{"formula": "rhombohedral HgInPTe", "sg": "R3m, rhombohedral", "xc": "PBEsol", "bulk modulus [GPa]": 52}
{"formula": "TiHf2O6", "sg": "P-31m", "xc": "SevenNet-0 (machine-learned potential)", "bulk modulus [GPa]": 201}
{"formula": "tetragonal Ba2CaScSb2", "sg": "P-4m2, tetragonal", "xc": "HISS", "bulk modulus [GPa]": 24}
{"formula": "monoclinic Ag3SbTe4", "sg": "C2/m, monoclinic", "xc": "MACE-MPA-0 (machine-learned potential)", "bulk modulus [GPa]": 39}
{"formula": "monoclinic YSc5N4", "sg": "C2/m, monoclinic", "xc": "PET-OMat-S (machine-learned potential)", "bulk modulus [GPa]": 112}
{"formula": "orthorhombic VHfTaC3", "sg": "Imm2, orthorhombic", "xc": "PET-OMAD-S (machine-learned potential)", "bulk modulus [GPa]": 261}
{"formula": "Ti2VPt", "sg": "P4/mmm", "xc": "HSE06", "bulk modulus [GPa]": 188}
{"formula": "rhombohedral HgGa4Sb4S", "sg": "R3m, rhombohedral", "xc": "PET-OMat-S (machine-learned potential)", "bulk modulus [GPa]": 45}
{"formula": "Sn2Si2CGe3", "sg": "Pmm2", "xc": "r2SCAN", "bulk modulus [GPa]": 80}
{"formula": "magnesite (MgCO3)", "sg": "R-3c", "case": "at 5 GPa", "lab value": "MgCO3 (calcite type, R-3c) at ambient pressure: bulk modulus 112 GPa (acoustic measurement)", "xc": "PET-OMAD-S (machine-learned potential)", "bulk modulus [GPa]": 136}
{"formula": "trigonal Cu3CdZn2S6", "sg": "P3m1, trigonal", "xc": "PBEsol", "bulk modulus [GPa]": 81}
{"formula": "LaAuAlSi2", "sg": "I4mm", "xc": "PBEsol", "bulk modulus [GPa]": 103}
{"formula": "VAu2", "sg": "Immm", "xc": "HSE06", "remark": "not the ground state; doubtful: it relaxed to a cell whose proportions differ from the given one's by over 8%", "bulk modulus [GPa]": 111}
{"formula": "orthorhombic HfNbFe", "sg": "Imma, orthorhombic", "xc": "PBEsol", "bulk modulus [GPa]": 183}
{"formula": "Cd3ZnS2Te2", "sg": "Pmm2", "xc": "PBEsol", "bulk modulus [GPa]": 53}
{"formula": "cubic MgZrIrIn", "sg": "F-43m, cubic", "xc": "PET-OMat-S (machine-learned potential)", "bulk modulus [GPa]": 129}